Simulation summary

r²SCAN+rVV10 predicts that Bi2Zr2S7 (R-3m) has a net spin moment of 0.00 μ_B/atom.
r²SCAN+rVV10 gives Al2TeSe2 (Cmc21) a net spin moment of 0.00 μ_B/atom.
r2SCAN predicts that trigonal EuSn2P2 (P-3m1) (remark: the magnetic order is undecided) has a net spin moment of 0.00 μ_B/atom.
rev-vdW-DF2 gives orthorhombic YTeI (Pmmn) a net spin moment of 0.00 μ_B/atom.
r²SCAN+rVV10 predicts that cubic Pd3ThSe4 (Pm-3n) has a net spin moment of 0.00 μ_B/atom.
r2SCAN gives Heusler Rh2MnGe (Fm-3m) a net spin moment of 1.25 μ_B/atom. In experiments on it, the saturation moment per atom is 1.155 μB (saturation magnetisation).
r2SCAN gives tetragonal ScHfNi2Pb2 (P-4m2) a net spin moment of 0.00 μ_B/atom.
r2SCAN gives rhombohedral GdOCl (R-3m) a net spin moment of 0.00 μ_B/atom.
r2SCAN gives trigonal LuAgTe2 (P3m1) a net spin moment of 0.00 μ_B/atom.
r²SCAN+rVV10 gives monoclinic Pt9Au (C2/m) a net spin moment of 0.00 μ_B/atom.
r2SCAN gives monoclinic TiP4 (C2/c) a net spin moment of 0.00 μ_B/atom.
r2SCAN gives hexagonal PtIn (P63/mmc) a net spin moment of 0.00 μ_B/atom.
r2SCAN gives orthorhombic LaThAl3 (Cmcm) (remark: the magnetic order is undecided) a net spin moment of 0.12 μ_B/atom.
r2SCAN predicts that trigonal KCu3S2 (P-3m1) has a net spin moment of 0.00 μ_B/atom.
optB86b-vdW gives monoclinic TlBiCl6 (C2) a net spin moment of 0.00 μ_B/atom.
r2SCAN gives rhombohedral CaCuAl2 (R-3m) a net spin moment of 0.00 μ_B/atom.
r²SCAN+rVV10 gives TlCuRh2Se4 (R3m) a net spin moment of 0.00 μ_B/atom.
r2SCAN gives hexagonal Ca2CuGaC6 (P-6m2) a net spin moment of 0.00 μ_B/atom.
optB86b-vdW predicts that orthorhombic TiTeSe4 (Cmc21) has a net spin moment of 0.00 μ_B/atom.
r2SCAN predicts that tetragonal TiNi2Si2 (I4/mmm) (remark: the magnetic order is undecided) has a net spin moment of 0.07 μ_B/atom.
r2SCAN predicts that cubic UZrCo2 (Fm-3m) has a net spin moment of 0.23 μ_B/atom.
PBE predicts that rock-salt LuS (Fm-3m) has a net spin moment of 0.00 μ_B/atom.
PBE gives monoclinic YZrSi2 (P21/m) a net spin moment of 0.00 μ_B/atom.
r²SCAN+rVV10 predicts that KGaBr4 (P212121) has a net spin moment of 0.00 μ_B/atom.